DFT results

O20 Ru1 Ti1 V4 W2 (space group Pm, No. 6) / r2SCAN+rVV10 / formation energy: -2.23 eV/atom
Nb3 Si8 W1(010) (space group Immm, No. 71), slab thickness = 12.2 Å / GGA-PBE / density of states N(E) averaged over approximately EF ± 0.2 eV: 0.412 states/eV per atom
Ge7 Se1 Te6 (space group R3, No. 146), neutral vacant germanium site (VGe) (site 3 of 3), supercell size: 28 atoms, reference: pure elements / SCAN (remark: doubtful: it includes the strain energy of another functional's geometry) / E_form: 0.45 eV
γ-SnF2 (space group P41212), In substituting for Sn, 1 in 8 / GGA-PBEsol / substitutional energy: 1.10 eV
Al3 As1 P2(010) (space group Imm2, No. 44), slab thickness = 5.9 Å / PBE0@PBE / calculated minimum vertical band gap: 1.951 eV
Si2N2O (space group Cmc21), (010) surface, 5.5 Å film / SevenNet-l3i5 (machine-learned potential) / γ_surf: 2.07 J m-2
BiSbSe3, neutral Sb vacancy in a sheet, 35-atom cell / r2SCAN meta-GGA / separation of the outermost nuclei along the surface normal: 7.034 angstrom / avg. 1NN radial relaxation around the defect (+ outward, − inward): 0.039 angstrom / largest atomic shift in the host crystal: 0.220 angstrom
NbMo (space group Cmmm), (010) surface, 9.1 Å film / GGA-PBEsol / γ_surf: 2.71 J m-2
As1 Cu3 Se4 (space group I-42m, No. 121), manganese-for-copper substitution (MnCu) (site 1 of 2), site fraction 1/12 / GGA-PBEsol / density of states N(E) averaged over approximately EF ± 0.4 eV: 0.415 states/eV per atom / spin polarization around the Fermi energy: 4.51 % / net magnetic moment of the simulation cell (spin only): 3.269 μ_B / highest spin magnetic moment among all atomic sites: 3.426 μ_B
C2 Cr1 Nb1(11-20) (space group P-6m2, No. 187), slab thickness = 4.4 Å / MACE-MPA-0 (machine-learned potential) / γ_surf: 2.34 J m-2
Cd1 I4 Pb1 (space group P3m1, No. 156), gold-for-cadmium substitution (AuCd), site fraction 1/4 / DFT-LDA (remark: doubtful) / net magnetic moment of the simulation cell (spin only): 0.205 μ_B / highest spin magnetic moment among all atomic sites: 0.048 μ_B
CrB-type YbSi (space group Cmcm, No. 63), neutral interstitial argon (Ar_i), periodic cell with 32 atoms / r2SCAN meta-GGA / largest atomic shift in the host crystal: 0.229 angstrom
Ge1 Sb1 Ti1 (space group P4/nmm, No. 129) / GGA-PBEsol / average volume per atom: 18.3 Å³ per atom; vs experiment: volume 18.76 Å³/atom (295 K, diffraction)
SnGe3 (space group P3m1), (11-20) surface, 6.3 Å film, hydrogen-capped / GGA-PBE / E_surf with the bulk solid and H2 molecules as reference states: 0.317 J m-2
Cu1 P2(110) (space group P21/c, No. 14), slab thickness = 3.5 Å / GGA-PBEsol / electron affinity (EA): 4.53 eV
Al1 Ni1 (space group R-3m, No. 166) / GGA-PBE / density of states N(E) averaged over approximately EF ± 0.2 eV: 0.405 states/eV per atom / mean carrier speed at the Fermi energy: 6.276 10⁵ m/s
Al6 Nb1 W1 (space group P4/mmm, No. 123), neutral vacant niobium site (VNb), periodic cell with 32 atoms / MS2 / density of states N(E) averaged over approximately EF ± 0.4 eV: 0.405 states/eV per atom
B32 NaTl(001), slab thickness = 9.6 Å / GGA-PBEsol (remark: doubtful) / density of states N(E) averaged over approximately EF ± 0.2 eV: 0.736 states/eV per atom
O5 Ta2(010) (space group Cmmm, No. 65), slab thickness = 19.5 Å / revPBE / IP: 5.45 eV
β-MgCl2 (space group P-3m1, No. 164), isolated sheet, 4 monolayers / HSE06@PBE / IP: 9.03 eV
Bi1 I2 Sb1 Se2 (space group Pmc21, No. 26) / GGA-PBE / effective mass of electrons: 0.26 m_0
Ga1 In4 P3 Sb2(11-20) (space group R3m, No. 160), slab thickness = 8.5 Å / GGA-PBEsol / calculated minimum vertical band gap: 0.944 eV
Al2 Co1 Ir1(110) (space group Fm-3m, No. 225), slab thickness = 6.2 Å / GGA-PBEsol / vacuum work function: 4.97 eV
Hf1 S1 Se1 (space group P21/m, No. 11), isolated sheet, 1 ML / HSE06@PBE / electron affinity (EA): 4.62 eV
ordered Hf0.125Ti0.875Si (space group Pm, No. 6) / r2SCAN meta-GGA / a: 5.025 angstrom / lattice parameter b: 3.649 angstrom / lattice parameter c: 13.12 angstrom
Al, neutral lattice vacancy (VAl), periodic cell with 36 atoms / GGA-PBEsol / density of states N(E) averaged over approximately EF ± 0.4 eV: 0.415 states/eV per atom
Sn2GeSeTe2 (space group Cm), I substituting for Te (site 2 of 4), 12.5% I / GGA-PBE / a: 23.39 angstrom / lattice parameter b: 4.354 angstrom / lattice parameter c: 7.470 angstrom / average bond length at the dopant site (3 nearest neighbors): 3.202 angstrom / volume change per atom: 1.167 %
ordered Ge0.5Si0.5O2 (space group Cmmm, No. 65), aluminum-for-silicon substitution (AlSi), site fraction 1/4 / GGA-PBEsol / substitutional energy: 0.99 eV
As1 B4 Sb3 (space group P-43m, No. 215) / PET-OMAD-S (machine-learned potential) / Hill-averaged shear modulus GH: 74.49 GPa / Young's modulus (Voigt–Reuss–Hill average): 181.2 GPa / mixing enthalpy with respect to F-43m BSb and F-43m BAs: 36.34 meV per atom / Poisson's ratio νH in the Hill approximation: 0.216 / hardness (Vickers, empirical estimate): 11.25 GPa / longitudinal wave velocity of the polycrystalline aggregate: 5.851 km/s
ordered Sc0.5In0.5N, thin film exposing the (010) face, t_film ≈ 8 Å, surface ∥ parent {110}_cubic, outermost Sc → Y / GGA-PBEsol / average nearest-neighbour interatomic distance: 2.210 angstrom / separation of the outermost nuclei along the surface normal: 6.574 angstrom / dNN between a substituted site and the rest of the film: 2.166 angstrom
Ca2 O5 S1 Zr2 (space group Pmn21, No. 31) / GGA-PBE / effective mass of electrons: 0.90 m_0
K1 Mn1 S2 (space group C2/c, No. 15) / GGA-PBE / average volume per atom: 24.8 Å³ per atom